{"compound": "CuZr2", "space_group": "C2/m, #12", "system": "under an applied pressure of 2.5 GPa", "method": "DFT (PBEsol)", "remark": "without LO-TO splitting", "ω_max(Γ) [cm⁻¹]": 250}
{"compound": "ordered IrPTe0.75S0.25", "space_group": "R3, #146", "method": "hybrid DFT (HSE06)", "remark": "without LO-TO splitting", "ω_max(Γ) [cm⁻¹]": 417}
{"compound": "Nb2Zn", "space_group": "I4/mcm, #140", "method": "BEEF-vdW", "remark": "without LO-TO splitting", "ω_max(Γ) [cm⁻¹]": 281}
{"compound": "Sr2Zn2Sb2O", "space_group": "P63/mmc", "method": "DFT (PBEsol)", "remark": "without LO-TO splitting", "ω_max(Γ) [cm⁻¹]": 547}
{"compound": "Cr7Ge", "space_group": "Pm-3, #200", "system": "+0.5% (001) biaxial strain", "method": "PET-OMat-S (machine-learned potential)", "remark": "without LO-TO splitting", "ω_max(Γ) [cm⁻¹]": 311}
{"compound": "Sr2CoAuC", "space_group": "P4/mmm, #123", "method": "DFT (PBEsol)", "remark": "without LO-TO splitting", "ω_max(Γ) [cm⁻¹]": 724}
{"compound": "MgCuInSn", "space_group": "P3m1, #156", "method": "DFT (PBEsol)", "remark": "without LO-TO splitting", "ω_max(Γ) [cm⁻¹]": 223}
{"compound": "ε-FeSi", "space_group": "P213", "system": "+3% biaxial strain in the (001) plane, other dimensions held", "method": "DFT (PBEsol)", "remark": "without LO-TO splitting", "ω_max(Γ) [cm⁻¹]": 443, "measured": "unstrained FeSi (cubic B20, P213): highest zone-centre phonon = 436 cm⁻¹ (Raman scattering)"}
{"compound": "aluminum arsenate", "space_group": "F-43m, #216", "method": "B1WC", "remark": "without LO-TO splitting", "ω_max(Γ) [cm⁻¹]": 1124}
{"compound": "LaPtI", "space_group": "P-3m1, #164", "system": "+2.25% (0001) biaxial strain", "method": "MACE-MPA-0+D3(BJ) (machine-learned potential)", "remark": "without LO-TO splitting", "ω_max(Γ) [cm⁻¹]": 156}
{"compound": "AgIn3As2S2", "space_group": "P-4m2, #115", "system": "under an applied pressure of 3 GPa", "method": "DFT (r2SCAN)", "remark": "without LO-TO splitting", "ω_max(Γ) [cm⁻¹]": 304}
{"compound": "CuAl2-type Ta2Ni", "system": "+2% (100) biaxial strain", "method": "DFT (r2SCAN)", "remark": "without LO-TO splitting", "ω_max(Γ) [cm⁻¹]": 317}
{"compound": "HgAs4Sb4S", "space_group": "R3m", "method": "PET-OMat-S (machine-learned potential)", "remark": "doubtful: it relaxed to a cell whose proportions differ from the given one's by over 8%; without LO-TO splitting", "ω_max(Γ) [cm⁻¹]": 239}
{"compound": "HfMoSe3Te", "space_group": "P3m1, #156", "method": "r2SCAN+rVV10", "remark": "without LO-TO splitting", "ω_max(Γ) [cm⁻¹]": 302}
{"compound": "La3Sb2Te", "space_group": "P-3m1, #164", "method": "DFT (r2SCAN)", "remark": "without LO-TO splitting", "ω_max(Γ) [cm⁻¹]": 142}
{"compound": "Ca5Te3SSe", "space_group": "Cm", "system": "on the lattice of Sr5Te3SSe", "method": "hybrid DFT (HSE06)", "remark": "without LO-TO splitting", "ω_max(Γ) [cm⁻¹]": 204}
{"compound": "TaSi3C4", "space_group": "R3m, #160", "method": "DFT (r2SCAN)", "remark": "without LO-TO splitting", "ω_max(Γ) [cm⁻¹]": 844}
{"compound": "Au2CdSiSe2Te2", "space_group": "Fmm2, #42", "method": "DFT (r2SCAN)", "remark": "without LO-TO splitting", "ω_max(Γ) [cm⁻¹]": 354}
{"compound": "potassium aluminate", "space_group": "C2, #5", "method": "DFT (r2SCAN)", "remark": "without LO-TO splitting", "ω_max(Γ) [cm⁻¹]": 850}
{"compound": "RhNiAl2", "space_group": "P4/mmm, #123", "method": "SevenNet-l3i5 (machine-learned potential)", "remark": "without LO-TO splitting", "ω_max(Γ) [cm⁻¹]": 353}
{"compound": "Ta2CN", "space_group": "P3m1, #156", "method": "PET-OMat-S (machine-learned potential)", "remark": "without LO-TO splitting", "ω_max(Γ) [cm⁻¹]": 670}
{"compound": "B2 potassium hydride", "system": "ε_biax = +2.4% in the (001) plane, all other strains zero", "method": "DFT-LDA", "remark": "without LO-TO splitting", "ω_max(Γ) [cm⁻¹]": 445}
{"compound": "oxygen", "space_group": "P4_2/mnm, #136", "system": "under an applied pressure of 1.5 GPa", "method": "HSE06+D3", "remark": "without LO-TO splitting", "ω_max(Γ) [cm⁻¹]": 1743}
{"compound": "SrPdSn2Si", "space_group": "I4mm, #107", "method": "hybrid DFT (HSE06)", "remark": "without LO-TO splitting", "ω_max(Γ) [cm⁻¹]": 322}
{"compound": "ZrSn3Se8", "space_group": "P2/m, #10", "system": "in the VSn3Se8 lattice", "method": "rVV10", "remark": "without LO-TO splitting", "ω_max(Γ) [cm⁻¹]": 234}
{"compound": "LiMgIrSn", "space_group": "F-43m, #216", "method": "hybrid DFT (HSE06)", "remark": "without LO-TO splitting", "ω_max(Γ) [cm⁻¹]": 370}
{"compound": "Zr3N2O3", "space_group": "Cmcm", "method": "DFT (PBEsol)", "remark": "without LO-TO splitting", "ω_max(Γ) [cm⁻¹]": 699}
{"compound": "CuWSe4", "space_group": "P2/c, #13", "method": "DFT (r2SCAN)", "remark": "without LO-TO splitting", "ω_max(Γ) [cm⁻¹]": 267}
{"compound": "Ba3Ga3Ge2SbO14", "space_group": "P321", "method": "DFT (r2SCAN)", "remark": "without LO-TO splitting", "ω_max(Γ) [cm⁻¹]": 826}
{"compound": "SrAuP", "space_group": "P-6m2, #187", "method": "DFT (PBEsol)", "remark": "without LO-TO splitting", "ω_max(Γ) [cm⁻¹]": 237}
{"compound": "BaPtNiAs2", "space_group": "I-4m2", "method": "DFT (PBEsol)", "remark": "without LO-TO splitting", "ω_max(Γ) [cm⁻¹]": 228}
{"compound": "tetragonal barium metaplumbate", "space_group": "I4/mcm, #140", "method": "DFT (r2SCAN)", "remark": "without LO-TO splitting", "ω_max(Γ) [cm⁻¹]": 621}